When CuAu2Sb (space group P4/mmm, #123) is calculated with PBEsol, the formation energy per atom is 0.06 eV atom⁻¹.
When AgSc3CdMg (space group I4/mmm, #139) is calculated with PBEsol, the calculated band-gap energy is 0.00 eV.
We ran PBEsol on ZnNi3La2Sb4 (space group P-4m2, #115) (-0.5% uniaxial strain parallel to [110]) and found that its volume per atom is 20.3 Å3/atom.
We ran PBEsol on BiAuBaSe3 (space group P21/m, #11) and found that its unit-cell parameter a is 8.643 Å, its b is 4.257 Å, its length of lattice vector c is 9.402 Å, its density ρ is 7.704 g/cm^3, its mean NN distance is 2.856 Å and its β (conventional cell) is 103.5 °.
We ran HSE06 on AgRhF6 (space group R-3, #148) (remark: doubtful: the run may have ended in a false, metastable or unconverged electronic or spin state) and found that its maximum atom-resolved spin moment is 1.507 μ_B.
We ran LDA on Pd5VAs (space group P4/mmm, #123) and found that its m_L (most magnetic element) is 0.035 μ_B, its Hill-averaged Poisson ratio is 0.351, its longitudinal wave speed c_L in a polycrystal is 5.235 km s⁻¹, its polycrystalline shear wave velocity is 2.506 km s⁻¹ and its θ_D from elastic constants is 342.6 K.
When LiRb2I3Br6 (space group C2/m, #12) is calculated with rSCAN, the calculated band-gap energy is 2.14 eV.
In experiments on unstrained C2H3N (Cmc21), the volume is 10.74 Å³/atom (206 K, diffraction). When β-acetonitrile (C2H3N) (+3% uniaxial strain parallel to [010]) is calculated with rVV10, the volume per atom is 9.7 Å3/atom.
We ran r2SCAN on Zr2TiC2 (space group Immm, #71) ((001) biaxial strain, ε = +2%) and found that its unit-cell parameter a is 3.289 Å, its b is 4.802 Å, its length of lattice vector c is 9.437 Å, its density ρ is 5.667 g/cm^3, its mean NN distance is 2.241 Å and its shortest Ti–neighbor distance in the first coordination shell is 2.235 Å.
When ordered Sn0.625Ge0.375O (space group P4mm, #99) (17% unlike-species pairs, P4mm ordering) is calculated with r²SCAN+rVV10 (remark: doubtful: the gap is so narrow that the bands may be crossed or inverted), the calculated band-gap energy is 0.07 eV.
We ran HSE06+D3 on Al2GaS3 (space group C2/m, #12) and found that its density ρ is 2.695 g/cm^3, its mean NN distance is 2.301 Å, its unit-cell parameter a is 16.57 Å, its b is 3.564 Å, its length of lattice vector c is 9.533 Å and its β (conventional cell) is 105.6 °.
We ran MACE-MPA-0 (machine-learned potential) on Al4B3P3As4 (space group R3m, #160) (+1.5% uniaxial strain parallel to [0001]) and found that its energy difference ΔE with respect to the unstrained lattice is 1.596 meV atom⁻¹ and its σ_uniaxial (tensile > 0) is 1.825 GPa.
When ZrPd2Sb (space group P63/mmc) (on the lattice of ZrNi2Sb) is calculated with HSE06, the DOS within ~0.2 eV of E_F is 0.399 states/eV per atom.
We ran r2SCAN on Mo5Cr4Nb (space group P4/mmm, #123) and found that its density ρ is 9.139 g/cm^3, its mean NN distance is 2.623 Å, its unit-cell parameter a is 3.045 Å, its length of lattice vector c is 15.29 Å and its ⟨d_NN⟩ (Cr site, 8-fold coordination) is 2.616 Å.
When Al2Ru (Fddd) is measured, the band gap is 0.3 eV (polycrystal, 95% dense, Arrhenius fit of resistivity above 500 K). We ran HSE06 on Al2Ru (space group Pnma, #62) and found that its calculated band-gap energy is 0.00 eV.
Experiment gives FeGe2 (I4/mcm) a band gap of 0 eV (metallic, no gap). When FeGe2 (space group P42/mnm, #136) is calculated with HSE06, the calculated band-gap energy is 0.64 eV.
We ran r2SCAN on GaVO2 (space group R-3m, #166) and found that its volume per atom is 11.0 Å3/atom.
When Cu2AgFrS2 (space group C2/c, #15) (C2/c ordering) is calculated with mBEEF (remark: doubtful: it includes the strain energy of another functional's geometry), the total energy with respect to the C2/m configuration with 67% unlike-atom pairs is 1.244 meV atom⁻¹.
When Ti2WGe2 (space group P4/mbm) is calculated with PET-OMat-S (machine-learned potential), the formation energy per atom is -0.48 eV atom⁻¹.
We ran r2SCAN on Sr4Li3AgTe4F4 (space group I-42m) (-3% uniaxial strain along [110], other dimensions held) and found that its mean NN distance is 2.612 Å, its shortest Li–neighbor distance in the first coordination shell is 2.723 Å and its maximum first-shell bond length around lithium is 3.015 Å.
When SnTi3 (space group Pm-3m, #221) (+1.6% biaxial strain in (001), no Poisson relaxation) is calculated with r2SCAN, the mean Fermi velocity ⟨v_F⟩ is 1.809 10⁵ m/s, the energy difference ΔE with respect to the unstrained lattice is 7.114 meV atom⁻¹ and the mean in-plane stress σ_∥ (positive = tensile) is 3.799 GPa.
We ran r2SCAN on WScO4 (space group I41/a, #88) (constrained to the LuWO4 lattice) (remark: doubtful: the average over energy may be far from the value at the Fermi level itself, and can even change the other way) and found that its DOS within ~0.4 eV of E_F is 0.459 states/eV per atom.
We ran PBEsol+SOC on HoCoC (space group P42/mmc) (at 2.5 GPa) and found that its net spin moment is 1.37 μB per atom.
We ran LAK on PtNi2Al3 (space group P4/mmm) (remark: doubtful: it includes the strain energy of another functional's geometry) and found that its formation energy per atom is -0.72 eV atom⁻¹.